Nb2O5 (space group Pmmn) by r²SCAN+rVV10 → volume 13.9 A^3/atom [experimental value: Nb2O5 (C2/c): volume 11.91 Å³/atom (diffraction)]
rhombohedral SnGeSTe (space group R3m) by PBEsol (remark: doubtful) → hole eff. mass (directional harmonic avg.) 0.234 m_0